InBa2Te4 (#11), +3% isotropic strain within the (001) plane
functional: r²SCAN
volume: 40 Å3/atom

C12H12N2Te2 (#2), P = 1 GPa
functional: rVV10
volume: 11 Å3/atom
measured: C12H12N2Te2 (P-1) at ambient pressure: volume 11.63 Å³/atom (93 K, diffraction)

FeSbO4 (#109), +1.2% isotropic strain within the (001) plane
functional: HSE
volume: 11 Å3/atom

NiNbSi3 (#65), -1.6% [001] uniaxial strain
functional: HISS
volume: 14 Å3/atom

Ca4SnTe5 (I4/mmm), at 6 GPa
functional: GGA-PBEsol
volume: 28 Å3/atom

ordered Mg0.5Hg0.5Se (#160)
functional: r²SCAN-L
volume: 28 Å3/atom

TaMgO2 (#12)
functional: r²SCAN
volume: 10 Å3/atom

Zn2Be2S3Se (#156)
functional: GGA-PBEsol
volume: 17 Å3/atom

BaCaZn2 (R3m)
functional: HSE
volume: 35 Å3/atom

Pb2BaTe3 (#164)
functional: rMS-RPBEl
volume: 38 Å3/atom

CrTi5N6 (#12)
functional: SevenNet-0 (machine-learned potential)
remark: not the ground state
volume: 9 Å3/atom

ZnCu2GeS3Te (#1), P = 4 GPa
functional: r²SCAN
volume: 20 Å3/atom

Pb2Sn4STe5 (#156), +1.5% [11-20] uniaxial strain
functional: mBEEF
volume: 32 Å3/atom

BiMnO3 (#221)
functional: r²SCAN+rVV10
volume: 12 Å3/atom

oxammite (C2H10N2O5), P = 8 GPa
functional: HSE06+D3(BJ)
volume: 7 Å3/atom
measured: C2H10N2O5 (P21212) at ambient pressure: volume 8.27 Å³/atom (diffraction)

COS (R3m), at 8 GPa
functional: MACE-MPA-0+D3(BJ) (machine-learned potential)
volume: 16 Å3/atom

PdPt2LaCa2Ge3 (#38)
functional: HSE
volume: 20 Å3/atom

PtNiBa2Se6 (#164)
functional: GGA-PBEsol
volume: 24 Å3/atom

Mo5Ti3 (#65)
functional: GGA-PBEsol
volume: 15 Å3/atom

ordered GaAs0.75P0.25 (#215)
functional: r²SCAN
volume: 22 Å3/atom

LuSbO4 (#141)
functional: N12
volume: 14 Å3/atom

SnSe2 (R-3m), +2% uniaxial strain along [11-20]
functional: vdW-DF-cx
volume: 28 Å3/atom
measured: unstrained SnSe2 (P-3m1): volume 25.73 Å³/atom (diffraction)

Na2Sb2TeSe3 (P1)
functional: PET-OMat-S+D3(BJ) (machine-learned potential)
volume: 27 Å3/atom

TiGeO4 (#65)
functional: SevenNet-0 (machine-learned potential)
volume: 10 Å3/atom